First-principles data

Q: What does HSE06@PBE give for a free-standing 2D crystal of CdBr₂?
A: The computed energy gap is 4.40 eV.

Q: What does SevenNet-0 (machine-learned potential) give for In₃Ga₂Al₃N₈ in No. 156 (+1.2% uniaxial strain along [11-20])?
A: The strain energy is 1.151 meV atom⁻¹ and the uniaxial tensile stress (negative in compression) is 2.382 GPa.

Task: estimate the LDA result for Cs₃TaO₈ in No. 121 (+3% biaxial strain in the (110) plane).
Answer: strain energy 3.881 meV atom⁻¹ and mean biaxial stress (tension positive) 1.370 GPa

Task: estimate the SevenNet-0 (machine-learned potential) result for MgZnAsF in P3m1 (at 2 GPa).
Answer: lowest zone-center optical phonon frequency (negative if imaginary) -82.52 1/cm

Task: estimate the GW (G0W0 from PBE) result for ScInAl₂N₄ in No. 156 (-2.25% biaxial strain in the (11-20) plane).
Answer: computed energy gap 2.70 eV

Q: What does PET-OMat-S (machine-learned potential) give for Ti2Pt2S7Se in Cm?
A: The incompressibility is 48 GPa.

Q: What does revTPSS give for Mn₃Ge in No. 194 (remark: doubtful: it includes the strain energy of another functional's geometry)?
A: The ΔEf is -0.15 eV per atom.

Task: estimate the PBEsol result for ordered Ge₀.₇₅Si₀.₂₅ in No. 156.
Answer: lowest zone-center optical phonon frequency (negative if imaginary) 57.55 1/cm

Q: What does PET-OMat-S (machine-learned potential) give for TaVO₅ in No. 6 (at 6 GPa)?
A: The volume per atom is 12.1 Å3/atom.
Measurements on TaVO5 (Pnma) at ambient pressure find a volume of 16.19 Å³/atom (diffraction).

Task: estimate the PBEsol result for HfNb3WC5 in R3m (-0.5% biaxial strain in the (0001) plane).
Answer: density of electronic states g(E) within roughly 0.2 eV on either side of the Fermi level 0.308 states/eV per atom, strain energy 1.108 meV atom⁻¹ and mean biaxial stress (tension positive) -3.093 GPa

Q: What does PBEsol give for rock-salt VN in No. 225?
A: The density of electronic states g(E) within roughly 0.2 eV on either side of the Fermi level is 0.807 states/eV per atom and the average Fermi velocity is 4.434 10⁵ m/s.

Q: What does r2SCAN+D3(BJ) give for InGaSeTe in No. 160?
A: The computed lowest direct band-gap energy E_dir is 0.483 eV.